crystal, symmetry, case, functional, calculated E_g [eV], measured
Cu7In, "Fm-3m, No. 225", using the Pt7In cell parameters, revTPSS, 0.00, -
V3Rh2Pt, "P4/mmm, No. 123", -, HSE12s, 0.00, -
reidite (ZrSiO4), "I4_1/a, No. 88", -, DFT (PBEsol), 4.25, ZrSiO4 (I41/amd): band gap 7.1 eV (estimate from synchrotron-excited luminescence spectra)
Fr3CsCuBr3, "Amm2, No. 38", -, vdW-DF2, 2.11, -